| Compound | Space group | Functional | Volume per atom [Å^3/atom] | expt. |
|---|---|---|---|---|
| Ca3Zn4Si2 | Imm2 | DFT (r2SCAN) | 20 | - |
| Ba<sub>4</sub>Ag<sub>3</sub>Ge<sub>20</sub> | #223 | DFT (r2SCAN) | 24 | volume 23.59 Å³/atom (diffraction) |
| BaPb<sub>2</sub>F<sub>6</sub> | #143 | PBE0 | 17 | - |
| DyAsS | #62 | DFT (r2SCAN) | 21 | - |